hexagonal V2SiN2S2 (#187), biaxial ε∥ = -2.4%, (0001) plane / GGA-PBE / a: 2.948 Å / c lattice constant: 10.46 Å / ρ: 4.686 g cm⁻³ / mean distance to the closest neighbouring atom: 2.053 Å / minimum first-shell coordination distance d_min of N: 1.702 Å / longest N bond length in the first coordination shell: 2.138 Å
HfSiO4 (I-4m2) / LDA / average volume per atom: 11.1 Å³ per atom; vs measured: HfSiO4 (I41/amd): volume = 10.73 Å³/atom (diffraction)
WRuIrCo (Pmmm), on the lattice of NbRuIrCo / LAK / density of states N(E) averaged over approximately EF ± 0.2 eV: 0.686 states/eV per atom / average vF: 3.780 10⁵ m/s / spin polarization near the Fermi level: -19.03 % / largest local spin magnetic moment μ_spin: 1.852 μB
fcc Co / revPBE / average volume per atom: 11.1 Å³ per atom; vs measured: volume = 11.17 Å³/atom (diffraction)
wurtzite ZnTe (#186), biaxial ε∥ = -1.5%, (0001) plane / GGA-PBEsol / lowest Γ-point phonon frequency excluding acoustic modes (imaginary reported as negative): 39.42 cm-1
InGaAlP3 (Imm2) / GGA-PBEsol / compression modulus: 79 GPa
In2GaN3 (Pm) / GGA-PBEsol / average volume per atom: 14.0 Å³ per atom
tetragonal Ba2RuSnO6 (#123), under biaxial strain of +1% in the (001) plane, other dimensions fixed / GGA-PBEsol / density of states N(E) averaged over approximately EF ± 0.2 eV: 0.374 states/eV per atom / elastic strain energy: 2.720 meV atom⁻¹ / average in-plane stress (tensile positive): 3.114 GPa
CdMnAsCl (R3m), -2% biaxial strain in the (10-10) plane / GGA-PBE (remark: not the ground state) / calculated band gap: 0.00 eV
orthorhombic AuO2 (#63) / MACE-MPA-0 (machine-learned potential) (remark: doubtful: it includes the strain energy of another functional's geometry) / E_f: 0.14 eV atom⁻¹
tetragonal Ba2HfZrO6 (#123), under 1.5 GPa pressure / vdW-DF / electron effective mass: 0.50 m₀
Li4In2GaBi (R-3m) / MACE-MPA-0 (machine-learned potential) / lowest Γ-point phonon frequency excluding acoustic modes (imaginary reported as negative): 42.93 cm-1